Simulation summary

## CuAu-I ordered InGaAs2 [P-4m2], at 3 GPa
PET-MAD-S 1.6 (machine-learned potential) results
remark: without LO-TO splitting
highest-frequency Γ mode without LO–TO splitting: 252 cm-1

## PtGe [P3̄m1, #164]
DFT-r2SCAN results
formation energy: -0.17 eV/atom
experimental value: PtGe (Pnma): formation enthalpy -0.47 eV per atom (by direct synthesis calorimetry)

## ordered Mn₃Sn₀.₅Ge₀.₅ [P4/mmm, #123]
MS2 results
remark: not the ground state
near-Fermi-level density of states (DOS, window half-width ≈ 0.2 eV): 0.658 states/eV per atom
spin polarization near the Fermi level: -40.37 %
highest spin moment of any atom: 2.519 μ_B

## W₃NbS₇Se [P3m1, #156], +2% equibiaxial strain in (0001)
r²SCAN+D3(BJ) results
lattice strain Δd/d_0 of the (0001) planes: -0.661 %

## Mg₂Zn [I4/mmm, #139]
PET-OMAD-S (machine-learned potential) results
volume per atom: 19.0 Å³/atom

## Au₆In₄SnBi [C2/m, #12], -3.6% equibiaxial strain in (010)
DFT-PBE results
near-Fermi-level density of states (DOS, window half-width ≈ 0.4 eV): 0.402 states/eV per atom
half-trace of the in-plane stress tensor (compression negative): -1.686 GPa

## ordered Cd₀.₅Zn₀.₅Te [R3m, #160], at 2 GPa
mBJ results
calculated minimum direct band gap: 1.891 eV

## MnPtNi₂ [Pmm2, #25], biaxially strained by -2.4% in the (010) plane, cell otherwise fixed
DFT-PBE results
total magnetic moment per atom: 1.18 μB per atom

## SnGe3O8 [Immm], +2.4% uniaxial strain along [010], other dimensions held
HSE06@PBE results
calculated bandgap energy: 2.72 eV

## Lu₂PBi [R3̄m, #166]
MACE-MPA-0 (machine-learned potential) results
formation energy: -1.14 eV/atom

## TaMo [Cmmm, #65], +0.75% equibiaxial strain in (100)
EAM (force field) results
E_strain: 1.906 meV per atom
half-trace of the in-plane stress tensor (compression negative): 2.446 GPa

## TaNbC2 [P-6m2], +1.5% biaxial strain in the (10-10) plane
AM05 results
DOS at the Fermi level: 0.819 states/eV per atom
mean Fermi speed: 3.659 10⁵ m/s

## TiPtNi₂Si₄ [Pm, #6]
WC results
remark: doubtful: the average over energy may be far from the value at the Fermi level itself, and can even change the other way
near-Fermi-level density of states (DOS, window half-width ≈ 0.2 eV): 0.578 states/eV per atom

## CdGeO₂Br₂ [Pmm2, #25], at 3 GPa
DFT (LDA) results
volume per atom: 17.3 Å³/atom

## CoMoSi₂ [P4/mmm, #123]
PET-OMat-S (machine-learned potential) results
incompressibility: 200 GPa

## Pb4SnSe5 [I4/mmm], +0.8% biaxial strain in the (001) plane
GFN1-xTB (tight binding) results
volume per atom: 25.6 Å³/atom